First-principles data

formula; symmetry; system; functional; remark; average volume per atom [Å3/atom]; lab value
ilmenite-type ZnSiO₃; -; -; rigid-ion Morse (force field); -; 9.1; ZnSiO3 (C2/c): volume 11.05 Å³/atom (diffraction)
Mn2CoNi3; Cmmm; -; MEAM (force field); -; 11.4; -
tetragonal ZrAuP₂; P4/nmm, no. 129; -; MACE-MPA-0 (machine-learned potential); -; 16.9; -
LaTaO4; Cmc21; -; r²SCAN; -; 13.7; volume 13.63 Å³/atom (diffraction)
triclinic C₁₀H₁₀Cl₂CdN₆O₂; P1̄, no. 2; (001) in-plane biaxial strain of +2.4%; rVV10; -; 11.1; -
chalcopyrite AlAgSe₂; I4̄2d, no. 122; uniaxial strain ∥ [110]: -1.6%; HSE06; -; 24.6; unstrained AlAgSe2 (I-42d): volume 23.83 Å³/atom (diffraction)
AlAsS2; P2/c; at 6 GPa; WC; -; 17.9; -
trigonal NbCr₂Te₆; P3̄1m, no. 162; -; r²SCAN+rVV10; not the ground state; 27.3; -
rhombohedral PoSe₂; R3̄m, no. 166; -; r²SCAN+rVV10; -; 29.5; -
monoclinic TlPdSe; C2/m, no. 12; -; PBEsol; doubtful: it relaxed to a cell whose proportions differ from the given one's by over 8%; 23.5; -
hexagonal Mn₇Fe₂; P6̄2m, no. 189; -; PBEsol; -; 10.2; -
trigonal HfGeSi₂O₈; P3, no. 143; -; PET-OMAD-S (machine-learned potential); -; 18.8; -
AuSnSb; P213; -; PBEsol; -; 24.3; -
monoclinic Al₂Ga₂AgCu₃Te₈; C2, no. 5; (001) in-plane biaxial strain of +1.6%; PBEsol; -; 28.1; -
fcc Al; -; -; rSCAN; -; 16.0; volume 16.41 Å³/atom (diffraction)
tetragonal CuSbN₂; I4̄2d, no. 122; -; PBEsol; -; 13.2; -